TbNi2Si2 (I4/mmm): calculated and measured properties

Volume: calculated: DFT-PBEsol 14.46 Å³/atom; DFT-PBE 15.12 Å³/atom; MACE-MPA-0 (machine-learned potential) 15.26 Å³/atom; DFT (r2SCAN) 14.82 Å³/atom | lab: 14.95 Å³/atom (diffraction); 14.90 Å³/atom (diffraction)
Lattice constant a: calculated: DFT-PBEsol 3.914 Å | lab: 3.952 Å (polycrystal, neutron powder diffraction); 3.958 Å (diffraction)
Lattice constant c: calculated: DFT-PBEsol 9.436 Å | lab: 9.542 Å (diffraction); 9.54 Å (diffraction)